Calculated properties

chalcopyrite ZnSnP2 (I-42d) by DFT (PBEsol) => theoretical Eg (direct) 0.797 eV [experiment: band gap 1.66 eV (298 K, direct)]
ordered In₀.₅Al₀.₅GaO₃ (R3) by PBE0@PBE => theoretical Eg (direct) 4.862 eV
thortveitite-type In₂Ge₂O₇, 2.5 GPa by HSE06@PBE => theoretical Eg (direct) 3.602 eV [experiment: In2Ge2O7 (C2/m) at ambient pressure: band gap 4.43 eV]
InGa₂Al₃N₆ (indium gallium aluminum nitride) (Cm), ε_[001] = +0.5%, uniaxial by r2SCAN meta-GGA => theoretical Eg (direct) 2.436 eV
GeSi3O8 (Cmmm), +3% biaxial strain in the (001) plane, other dimensions held by PBE+D3 => theoretical Eg (direct) 3.348 eV
HfGeO4 (P-4m2), on the lattice of HfSnO4 by HSE06 hybrid DFT => theoretical Eg (direct) 1.778 eV
AlSiGeNbO₈ (I-4m2) by HSE06+D3(BJ) => theoretical Eg (direct) 5.525 eV
InSc₃O₆ (indium scandium oxide) (Cm), in the InGa₃O₆ lattice by DFT (PBE) => theoretical Eg (direct) 4.135 eV
GaN (gallium nitride) (P6₃/mmc) by PBE0@PBE => theoretical Eg (direct) 3.557 eV [experiment: GaN (wurtzite, P63mc): band gap 3.4 eV (optical)]
Y₃Si₆N₁₁ (P4bm) by HSE06@PBE => theoretical Eg (direct) 4.499 eV
Mg3Cd3SeTe5 (P3m1), +1.2% biaxial strain in the (10-10) plane by PBE0@PBE => theoretical Eg (direct) 2.015 eV
cubic BaTiO3 (Pm-3m), +0.8% biaxial strain in the (001) plane by GW (G0W0@PBE) => theoretical Eg (direct) 3.120 eV [experiment: unstrained BaTiO3 (Pm-3m): band gap 3.41 eV (thermal gap from high-temperature equilibrium conductivity (above 600 C), conductivity minimum vs PO2)]
wurtzite LiBr (P63mc), -4.5% uniaxial strain along [1-100] by GW (G0W0@PBE) => theoretical Eg (direct) 7.322 eV [experiment: unstrained LiBr (Fm-3m): band gap 7.9 eV]
Y₂O₃ (yttrium oxide) (P-3m1), in the Gd₂O₃ lattice by HSE06 hybrid DFT => theoretical Eg (direct) 5.591 eV [experiment: unstrained Y2O3 (Ia-3): optical gap 5.61 eV (polycrystal, Tauc analysis of the UV absorption edge)]
MgSnZn2O4 (P-42m) by DFT (PBEsol) => theoretical Eg (direct) 0.900 eV
zinc-blende BP (F-43m) by LDA+SOC => theoretical Eg (direct) 3.352 eV [experiment: BP (F-43m): smallest direct gap 4.25 eV (film, photo- and electroreflectance)]
NbVO₅ (niobium vanadium oxide) (Cm) by DFT (PBEsol) => theoretical Eg (direct) 1.996 eV
SnC (tin carbide) (P6₃mc), -2.4% strain along the [1-100] axis, no transverse cell relaxation by HSE06@PBE => theoretical Eg (direct) 1.726 eV
PbZnS2 (R-3m) by HSEsol => theoretical Eg (direct) 1.433 eV
ScAlNb₂O₈ (scandium aluminum niobium oxide) (Cm) by rSCAN => theoretical Eg (direct) 4.039 eV
SnO2 (P42/nmc) by GW (G0W0@LDA) => theoretical Eg (direct) 2.134 eV [experiment: SnO2 (P42/mnm): band gap 3.6 eV (n-type)]
β-Ge3N4 (P63/m) by PBE0@PBE => theoretical Eg (direct) 4.174 eV
2H-WSe₂, biaxially strained by +1.5% in the (0001) plane by PBE0 => theoretical Eg (direct) 2.648 eV [experiment: unstrained WSe2 (2H, P63/mmc): smallest direct gap 1.78 eV (single crystal, 117 K, A exciton series limit, n = 2 to 5, thickness above 200 nm, exciton absorption series)]
GaAl₅As₆ (gallium aluminum arsenide) (Pmm2) by GW (G0W0@PBE) => theoretical Eg (direct) 1.926 eV